Simulation summary

Q: What does GGA-PBE give for the (11-20) facet of CuPt-ordered InGaP2 (d_slab = 6.0 Å)?
A: The computed band gap is 0.5 eV.
Experimentally, bulk Ga0.5In0.5P (CuPt-ordered, R3m) has a band gap of 1.85 eV (298 K, ordered alloy, smallest gap observed).

Q: What does HSE06@PBE give for the (100) facet of GeSiO4 [Cmmm] (d_slab = 12.1 Å)?
A: The computed band gap is 4.7 eV.

Task: estimate the GGA-PBE result for NaBiZrTiO6 [Cm].
Answer: computed band gap 3.1 eV

Q: What does HSE give for a two-dimensional crystal of ZrSnS4 [P2/m] (number of layers: 1)?
A: The computed band gap is 1.2 eV.

Q: What does GGA-PBE give for the (11-20) surface of Al2NP [R3m] (3.4 Å film)?
A: The computed band gap is 2.6 eV.

Task: estimate the HSE06@PBE result for gahnite (zinc aluminate).
Answer: computed band gap 6.0 eV

Q: What does HSE give for lead bromide [Cmce] (remark: doubtful: a label or description may not fit the structure that was computed)?
A: The computed band gap is 3.4 eV.
In experiments on PbBr2 (Pnma), the optical gap is 3.97 eV (8 K, polarized reflectance).

Task: estimate the SCAN result for Sc2InN3 [P-3m1].
Answer: computed band gap 1.4 eV

Q: What does r²SCAN give for the (11-20) facet of Zr2CSn MAX phase (d_slab = 6.7 Å)?
A: The computed band gap is 0.0 eV.

Task: estimate the PBE0@PBE result for magnesium metasilicate [C2/m].
Answer: computed band gap 7.2 eV
In the lab, MgSiO3 (enstatite, Pbca) shows a band gap of 8.8 eV (300 K, normal-incidence specular reflectance).

Task: estimate the GGA-PBEsol result for Mg2Si2AsP3 [C2].
Answer: computed band gap 1.1 eV

Q: What does DFT-LDA give for the (11-20) facet of α-germanium telluride [R3m] (d_slab = 10.4 Å)?
A: The computed band gap is 0.6 eV.
Experiment gives bulk GeTe (distorted rock salt, R3m) a band gap of 0.6 eV.

Task: estimate the GGA-PBEsol result for a (100)-oriented film of NbWGe2Si2 (~12 Å thick, indexed on the ordered crystal's axes, outermost Ge replaced by Pt).
Answer: computed band gap 0.0 eV

Task: estimate the HSE result for a (110)-oriented film of tin selenide (slab thickness of about 11 Å).
Answer: computed band gap 0.0 eV

Q: What does DFT-LDA give for PdCo2IrSi8 [P2/m]?
A: The computed band gap is 0.0 eV.

Task: estimate the PBE+D4 result for the (11-20) facet of wurtzite indium phosphide (d_slab = 4.1 Å).
Answer: computed band gap 2.1 eV
In the lab, InP (P63mc) shows a band gap of 1.42 eV (nanostructure, 300 K, photoluminescence).

Task: estimate the HSE06@PBE result for Y2Al4InGaN8 [C2/m].
Answer: computed band gap 1.9 eV

Q: What does PBE0@PBE give for the (11-20) facet of In2AlP2As [P3m1] (d_slab = 6.2 Å)?
A: The computed band gap is 1.9 eV.

Q: What does DFT-LDA give for MgZnTe2 [P3m1]?
A: The computed band gap is 1.1 eV.

Q: What does HSE06@PBE give for cotunnite-type calcium hydride?
A: The computed band gap is 4.1 eV.

Task: estimate the GGA-PBE result for a (110)-oriented film of cobalt (approx. thickness 8 Å, Cu instead of the outermost Co).
Answer: computed band gap 0.0 eV

Q: What does SCAN give for GeCSi10 [Cm]?
A: The computed band gap is 0.0 eV.

Task: estimate the HSE06@PBE result for Cd4Zn4S6TeSe [Fmm2].
Answer: computed band gap 1.6 eV

Q: What does HSE03 give for InGaAs2 [Cm]?
A: The computed band gap is 0.3 eV.
When Ga0.5In0.5As (alloy) is measured, the band gap is 0.8 eV (polycrystal, 100 K, direct, n = 5e16 to 2.5e18 cm-3, photoconductivity).